r2SCAN predicts that monoclinic La₃Y₂Ir₂ in No. 12 has an atomic volume of 29 A^3/atom. r2SCAN predicts that tetragonal La₂AuAl in No. 123 has a CIE L* of 83, an a* coordinate in CIELAB color space of -1, a b* (CIELAB color) of 3 and a C*ab of 3. r2SCAN predicts that tetragonal Rh₄Pt₄In in No. 139 has a reflectance at a wavelength of 450 nm of 68 %, a reflectance at a wavelength of 550 nm of 72 %, a reflectance at a wavelength of 633 nm of 73 % and a reflectance at a wavelength of 650 nm of 73 %. r2SCAN+rVV10 predicts that orthorhombic Cs₂VAt₅ in No. 42 has an atomic volume of 50 A^3/atom. r2SCAN+rVV10 predicts that monoclinic In₂Hf₃Se₆ in No. 12 has an Im ε_inter at ħω = 3 eV of 9.1 and an Im ε_inter at ħω = 5 eV of 12. r2SCAN shifted to the HSE06 gap + SOC predicts that Y2Ag3BiSe6 in C2/m has a static refractive index n(0) of 3.31, an electronic dielectric constant of 11.0, a real part of the complex refractive index at 589 nm of 4.30, an optical anisotropy Δn in the long-wavelength limit of 0.198, a birefringence at 589 nm of 0.308 and an absorption threshold for vertical transitions at α = 1 μm⁻¹ of 1.65 eV. r2SCAN gives monoclinic NaLi₂Sb₃S₆ in No. 12 a per-atom electron population of the occupied Sb(5s) states of 1.9, a mean energy of the filled antimony 5s states measured from the valence band edge of -8.12 eV, a per-atom electron population of the occupied Sb(5p) states of 2.3, a per-atom electron population of the occupied S(3p) states of 4.8 and a mean energy of the filled sulfur 3p states measured from the valence band edge of -2.81 eV. r2SCAN+rVV10 predicts that orthorhombic Rb₂LiCuCl₄ in No. 70 has an average volume of rubidium atoms by Bader partitioning of 28.3 Å^3, an average volume of lithium atoms by Bader partitioning of 3.4 Å^3, an average volume of copper atoms by Bader partitioning of 14.7 Å^3 and an average volume of chlorine atoms by Bader partitioning of 33.0 Å^3. r2SCAN gives tetragonal Hf₂Al in No. 140 a plasma frequency of 3.54 eV, a square root of the mean-square Fermi velocity of 3.32 ×10⁵ m/s, a resistivity–mean free path product (ρλ) of 14.3 ×10⁻¹⁶ Ω m², a lowest Drude plasma frequency of 2.87 eV, a maximum plasma frequency of 4.59 eV and a resistivity × MFP along the best axis of 9.32 ×10⁻¹⁶ Ω m². r2SCAN+rVV10 gives monoclinic LiTl₂ScBr₆ in No. 14 a per-atom electron population of the occupied Tl(6s) states of 2.0, a mean energy of the filled thallium 6s states measured from the valence band edge of -3.29 eV, a per-atom electron population of the occupied Tl(6p) states of 0.8, a per-atom electron population of the occupied Sc(3d) states of 1.5, a per-atom electron population of the occupied Br(4p) states of 5.4 and a mean energy of the filled bromine 4p states measured from the valence band edge of -1.78 eV. r2SCAN+rVV10 gives monoclinic C₈H₁₆N₄O₂ in No. 14 an atomic volume of 7 A^3/atom. Experimentally, C8H16N4O2 (P21/c) has a volume of 8.39 Å³/atom (298 K, diffraction). HSE06 predicts that KEuHgSb in F-43m has a calculated bandgap of 1.1 eV.